Calculated properties

clausthalite (PbSe), [111] axis strained uniaxially by -1% by PET-OMAD-S (machine-learned potential) -> volume per atom 28 Å^3/atom; vs lab value: unstrained PbSe (Fm-3m): volume 28.71 Å³/atom (diffraction)
La2AgGe3Si3 [Amm2] by DFT-PBEsol -> volume per atom 21 Å^3/atom
Au5Ag [P2/m], ε_biax = -1.2% in the (001) plane by EAM (force field) -> volume per atom 17 Å^3/atom
hexagonal close-packed Ir, ε_biax = +3% in the (11-20) plane by DFT-PBE -> volume per atom 15 Å^3/atom; vs lab value: unstrained Ir (Fm-3m): volume 14.15 Å³/atom (diffraction)
PbSi2C2Sn [P3m1] by DFT-PBEsol -> volume per atom 17 Å^3/atom
TaNbO5 [C2/m], [010] axis strained uniaxially by -3.6% by DFT-PBEsol -> volume per atom 13 Å^3/atom
NiAl3 [R-3m] by DFT-PBEsol -> volume per atom 14 Å^3/atom
Ca2TiSnO6 [Pmm2] by rigid-ion Morse (force field) (remark: doubtful) -> volume per atom 12 Å^3/atom
Ba6In5N [R-3c], -1.2% biaxial strain in the (11-20) plane by PET-OMat-S (machine-learned potential) -> volume per atom 37 Å^3/atom; vs lab value: unstrained Ba6In5N (R-3c): volume 35.98 Å³/atom (293 K, diffraction)
MnSeO4 [Cmcm] by DFT-PBEsol (remark: not the ground state) -> volume per atom 13 Å^3/atom; vs lab value: MnSeO4 (Pnma): volume 13.39 Å³/atom (diffraction)
Cd2SeTe [R-3m] by DFT (LDA) -> volume per atom 24 Å^3/atom
Y2Sc2InN5 [I4mm], ε_biax = -1% in the (001) plane by DFT-PBEsol -> volume per atom 13 Å^3/atom
LiAsI4 [C2/m] by DFT (LDA) -> volume per atom 31 Å^3/atom
W3MoSe4Te4 [Pmm2], [001] axis strained uniaxially by +1% by PBE+D3(BJ) -> volume per atom 22 Å^3/atom
Mg2LaNi9 [R-3m], ε_biax = -1% in the (0001) plane by PET-OMat-S (machine-learned potential) -> volume per atom 13 Å^3/atom
Be4TiV [F-43m], ε_biax = +0.8% in the (110) plane by CHGNet 0.3.0 (machine-learned potential) -> volume per atom 10 Å^3/atom
ZnSiN2 [P3m1], at 3 GPa by DFT-PBE -> volume per atom 11 Å^3/atom
CrVO3 [R3c] by DFT (r2SCAN) (remark: doubtful: two programs disagree under PBEsol) -> volume per atom 10 Å^3/atom
Hf2Zr3CN4 [R-3m] by SevenNet-l3i5 (machine-learned potential) -> volume per atom 12 Å^3/atom
TiTaVSi6 [P2], ε_biax = +1% in the (100) plane by DFT-PBEsol -> volume per atom 14 Å^3/atom
rock-salt YAs by BLYP -> volume per atom 26 Å^3/atom; vs lab value: volume 24.21 Å³/atom (diffraction)
Hf3SnO8 [C2/m] by DFT-PBEsol -> volume per atom 12 Å^3/atom
C40 TaSi2 [P6222] by DFT-PBEsol -> volume per atom 14 Å^3/atom; vs lab value: volume 14.47 Å³/atom (diffraction)
ZrTiS2Se2 [P3m1], ε_biax = -4.5% in the (0001) plane by PBE+D3(BJ) -> volume per atom 20 Å^3/atom
Fe2CoNi [P-6m2], ε_biax = +1% in the (11-20) plane by MEAM (force field) -> volume per atom 12 Å^3/atom
Ga2PSb [Ima2] by DFT (r2SCAN) -> volume per atom 24 Å^3/atom
CdSn3O4 [P4mm] by rVV10 -> volume per atom 19 Å^3/atom
Nb2S5 [Pbam] by DFT-PBE -> volume per atom 28 Å^3/atom
NaCd4As3 [R-3m] by PET-OMAD-S (machine-learned potential) -> volume per atom 24 Å^3/atom; vs lab value: volume 24.12 Å³/atom (200 K, diffraction)
Ga4PAs2Sb [Pm] by DFT-PBE -> volume per atom 24 Å^3/atom
SnSi4C5 [R3m], -0.5% biaxial strain in the (0001) plane by GFN1-xTB (tight binding) -> volume per atom 12 Å^3/atom
InGaN2 [P3m1], +1.5% biaxial strain in the (0001) plane by GFN1-xTB (tight binding) -> volume per atom 15 Å^3/atom